First-principles data

α-tungsten monocarbide, biaxially strained by +3% in the (11-20) plane / OFR2 / volume 10.9 Å³ per atom [measured: unstrained WC (P-6m2): volume = 10.38 Å³/atom (300 K, diffraction)]
arsenopyrite-type iridium dinitride, +0.75% uniaxial deformation along [100] / PBEsol / energy relative to the unstrained cell 1.145 meV/atom / uniaxial stress, positive in tension 5.382 GPa
CaPd2PGe (I4mm) / MACE-MPA-0 (machine-learned potential) / energy of formation -0.79 eV per atom
ScNaSSe (R3m, rhombohedral) / HSE06 / computed band gap 2.60 eV
distrontium copper trioxide (Sr2CuO3) (Immm, orthorhombic) / LDA / density of states within about 0.2 eV of the Fermi level 0.118 states/eV per atom
Mg2Zr2Zn (I4/mmm, tetragonal) / r2SCAN / resistivity times mean free path, ρλ (along c) 54.11 10⁻¹⁶ Ω m²
KAuS2 (P4/mbm, tetragonal) / TASK / mean electron mass 0.78 electron masses
NiPd2In3 (P-3m1, trigonal) / r2SCAN / lowest optical phonon at the zone centre (negative if imaginary) 60.94 cm⁻¹
HfTiAu2 (P4mm) / PET-MAD-S 1.6 (machine-learned potential) / shear modulus (Hill average) 59.15 GPa / Young's modulus (Hill average) 154.7 GPa / elastic constant C11 172.0 GPa / elastic constant C12 121.1 GPa / elastic constant C13 108.9 GPa / elastic constant C33 185.7 GPa
Z-phase TaCrN (P4/nmm) / HSE06 / volume 10.9 Å³ per atom
ordered BeSe0.5Te0.5 (P-4m2, tetragonal) / LDA / volume 18.9 Å³ per atom
Sr2Ir2AlSi (P4mm, tetragonal) / r2SCAN / volume 23.8 Å³ per atom
ordered Zn0.5Hg0.5Te (P3m1, trigonal) / PBEsol / lowest optical phonon at the zone centre (negative if imaginary) 18.60 cm⁻¹
Mg2Zn3Se3TeS (Cm, monoclinic) / OFR2 (remark: doubtful: it includes the strain energy of another functional's geometry) / energy of formation -0.91 eV per atom
VPt2Ni2 (C2/m, monoclinic) / optB88-vdW / volume 13.2 Å³ per atom
TiSnSe4 (P222_1, orthorhombic) / SOGGA / energy of formation -0.49 eV per atom